DFT results

compound & symmetry & system & experiment & functional & remark & calculated band gap [eV] \\
\hline
TiVGe2 & Imm2 & (100) surface, 4.8 Å film & - & DFT (PBE) & - & 0.00 \\
Bi₂Sb₂S₃Te₃ (010) & Cm, No. 8 & 4.1 Å slab & - & HSE06@PBE & - & 2.08 \\
ordered Sn₀.₇₅Si₀.₂₅C & P4̄3m, No. 215 & - & - & AM05 & - & 1.66 \\
Co₂Fe (112̄0) & P6̄m2, No. 187 & 4.9 Å slab & - & r2SCAN meta-GGA & - & 0.00 \\
CsCl-type CsBr & Pm-3m & (110) surface, 12.0 Å film & bulk CsBr (Pm-3m): band gap 7.3 eV & SCAN & - & 4.72 \\
ordered In₀.₅Ga₀.₅Se & R3m, No. 160 & 2D slab, 2L & - & r2SCAN+rVV10 & - & 1.39 \\
α-SnSe & Pnma, No. 62 & 2D slab, 3L & SnSe (alpha phase monolayer, staggered black-phosphorus type, Pnma): band gap 2.12 eV (monolayer, film, 4.2 K, scanning tunneling spectroscopy) & HSE06@PBE & doubtful & 1.20 \\
D019 SnNi₃ (0001) & - & 4.2 Å slab & bulk SnNi3 (P63/mmc): band gap 0 eV (a metal, no gap) & WC & - & 0.00 \\
ordered Ta₀.₅Nb₀.₅N (100) & Amm2, No. 38 & 13.3 Å slab & - & SCAN & - & 0.00 \\
WTa (010) & Cmmm, No. 65 & 13.8 Å slab & - & DFT-LDA & - & 0.00 \\
Al3As2Sb & Imm2 & (100) surface, 8.3 Å film & - & DFT (PBE) & - & 1.05 \\
SnPbO₂ (112̄0) & R3m, No. 160 & 3.8 Å slab & - & HSE06@PBE & - & 2.97 \\